{"formula": "cubic KTaO3", "case": "under biaxial strain of -2% in the (110) plane", "xc": "DFT-PBEsol", "E(ε) − E(0) [meV per atom]": 13.86, "avg. in-plane stress (+ = tension) [GPa]": -8.814}
{"formula": "ordered In2S0.5Te2.5", "sg": "C2/m", "xc": "DFT-HSE06", "calculated band gap [eV]": 0.0}
{"formula": "YMn3Ni2", "sg": "P6/mmm", "xc": "DFT-PBEsol", "remark": "not the ground state", "density [g cm⁻³]": 7.761, "average nearest-neighbor distance [angstrom]": 2.460, "a-axis lattice constant [angstrom]": 4.740, "c-axis length [angstrom]": 4.081, "average distance from the Mn site to its 8 nearest neighbors [angstrom]": 2.413}
{"formula": "Ti2V2C3", "sg": "R3m", "case": "under biaxial strain of +2% in the (0001) plane", "xc": "GFN1-xTB (tight binding)", "average volume per atom [Å³/atom]": 10}
{"formula": "C24H56BiI9N4", "sg": "P-1", "case": "+3% uniaxial strain along [010], other dimensions held", "xc": "HISS", "calculated direct band gap [eV]": 3.170, "hole effective mass mh* harmonically averaged over directions [m_e]": 3.095, "measured": "unstrained C24H56BiI9N4 (P-1): optical gap 1.58 eV (absorption onset)"}
{"formula": "MgBi2O4", "sg": "C2/m", "xc": "DFT-r2SCAN", "average volume per atom [Å³/atom]": 14}
{"formula": "HgAlSbSe", "sg": "R3m", "xc": "DFT-PBEsol", "bulk elastic modulus [GPa]": 51}
{"formula": "ilmenite-type ZnTiO3", "sg": "R-3", "case": "+3% biaxial strain in the (0001) plane", "xc": "DFT (LDA)", "calculated direct band gap [eV]": 3.060, "measured": "unstrained ZnTiO3 (R-3): band gap 3.1 eV"}
{"formula": "LuNi2 Laves phase", "sg": "Fd-3m", "xc": "DFT-r2SCAN", "DOS near EF (about ±0.2 eV) [states/eV per atom]": 0.596}
{"formula": "CuAlSnSe4", "sg": "Imma", "xc": "MS2", "average volume per atom [Å³/atom]": 22}
{"formula": "K3NaNb4O12", "sg": "Im-3m", "case": "under biaxial strain of -1.2% in the (111) plane", "xc": "DFT-r2SCAN", "average volume per atom [Å³/atom]": 12}
{"formula": "Sr2InBi5", "sg": "I4/mmm", "case": "Fmmm input geometry", "xc": "DFT-PBEsol", "E_form [eV atom⁻¹]": -0.5}
{"formula": "BaZnS2O8", "sg": "P-3", "xc": "DFT-PBEsol", "elastic stiffness coefficient c13 [GPa]": 29.66, "elastic stiffness coefficient c33 [GPa]": 80.70, "elastic stiffness coefficient c44 [GPa]": 30.40, "Voigt-Reuss-Hill Poisson ratio ν_VRH": 0.210, "longitudinal sound speed in the polycrystalline material [km s⁻¹]": 4.473, "transverse acoustic velocity vT in polycrystalline form [km s⁻¹]": 2.709}
{"formula": "P4SO6", "sg": "P21/c", "xc": "HSE06+D3(BJ)", "conduction-band effective mass [m_e]": 1.36}
{"formula": "Cd3Zn2S3Te2", "sg": "I-4m2", "xc": "DFT-PBEsol", "a-axis lattice constant [angstrom]": 4.182, "c-axis length [angstrom]": 29.64, "density [g cm⁻³]": 5.250, "average nearest-neighbor distance [angstrom]": 2.509}
{"formula": "MnAl12", "sg": "Im-3", "case": "+0.75% biaxial strain in the (001) plane", "xc": "DFT-r2SCAN", "average volume per atom [Å³/atom]": 16}
{"formula": "AgCa2AlTe4", "sg": "I-42m", "xc": "DFT-HSE06", "average volume per atom [Å³/atom]": 37}
{"formula": "TiSeS4", "sg": "P2/m", "xc": "PET-OMAD-S+D3(BJ) (machine-learned potential)", "remark": "doubtful: it relaxed to a cell whose proportions differ from the given one's by over 8%", "average volume per atom [Å³/atom]": 18}
{"formula": "LuOs2Ge2", "sg": "I4/mmm", "xc": "DFT-PBEsol", "bulk elastic modulus [GPa]": 170}
{"formula": "Zn2Si2AsP2Sb", "sg": "P1", "xc": "PET-MAD-S 1.6 (machine-learned potential)", "bulk elastic modulus [GPa]": 71}
{"formula": "PtIr2Si2", "sg": "P-3m1", "xc": "DFT-PBEsol", "DOS near EF (about ±0.2 eV) [states/eV per atom]": 0.494}
{"formula": "WIrNi2Ge2", "sg": "P4mm", "xc": "PET-OMat-S (machine-learned potential)", "elastic stiffness coefficient c44 [GPa]": 62.53, "Voigt-Reuss-Hill Poisson ratio ν_VRH": 0.367, "longitudinal sound speed in the polycrystalline material [km s⁻¹]": 4.724, "transverse acoustic velocity vT in polycrystalline form [km s⁻¹]": 2.162, "Debye temperature from elastic constants [K]": 303.0}
{"formula": "CuHg2InS4", "sg": "Pmn21", "xc": "DFT-r2SCAN", "a-axis lattice constant [angstrom]": 8.024, "b [angstrom]": 7.057, "c-axis length [angstrom]": 6.650, "density [g cm⁻³]": 6.243, "average nearest-neighbor distance [angstrom]": 2.390}
{"formula": "Tl8Al", "sg": "I4/mmm", "case": "constrained to the In8Al lattice", "xc": "DFT-PBEsol", "average nearest-neighbor distance [angstrom]": 3.181, "average distance from the Tl site to its 12 nearest neighbors [angstrom]": 3.279}